DFT results

- Ba2CuO2Cl (No. 164): r2SCAN+rVV10 atomic volume 25 Å^3/atom [observed: Ba2CuO2Cl (R-3m): volume 24.99 Å³/atom (diffraction)]
- defect chalcopyrite CdGa2S4 (No. 82): an optimally tuned hybrid (PBE-based) optimally tuned short-range exact-exchange fraction 29.0 %, spread of the WF selected for tuning 2.47 Å²
- K5TlS3 (No. 44): HSE calculated Eg (direct) 2.90 eV
- L12 FePt3 (No. 221): r²SCAN atomic volume 15 Å^3/atom [observed: volume 14.42 Å³/atom (diffraction)]
- MgTa2O4 (No. 58): r²SCAN bulk modulus B0 187 GPa
- Y2Ge2O7 (No. 12): r²SCAN ΔEf -2.8 eV atom⁻¹
- MgVO3 (No. 63): r²SCAN modulus of rigidity (G) 36.7 GPa, tensile modulus 100 GPa
- MnPtAl (No. 194): GGA-PBE ΔEf -0.6 eV atom⁻¹
- BaGa3Te4 (No. 166): r2SCAN+rVV10 ΔEf -0.8 eV atom⁻¹
- MgHfS3 (Fddd): r²SCAN ΔEf -1.7 eV atom⁻¹
- Tl2Au2P2Se6 (No. 12): HSE calculated Eg (direct) 1.69 eV
- Na2MgSe2 (No. 72): HSE magnetization M 0.0 Bohr magnetons per atom
- MnP-type NiGe: r²SCAN magnetization M 0.0 Bohr magnetons per atom
- (POBr3)(Br2) (No. 11): r2SCAN+D4 atomic volume 34 Å^3/atom
- MgAl2S4 (R-3m): an optimally tuned hybrid calculated bandgap energy 3.9 eV [observed: MgAl2S4 (Pnma): band gap 4.33 eV (single crystal, 13 K, optical absorption)]
- Cs2CoCl4 (No. 62): r²SCAN ΔEf -1.8 eV atom⁻¹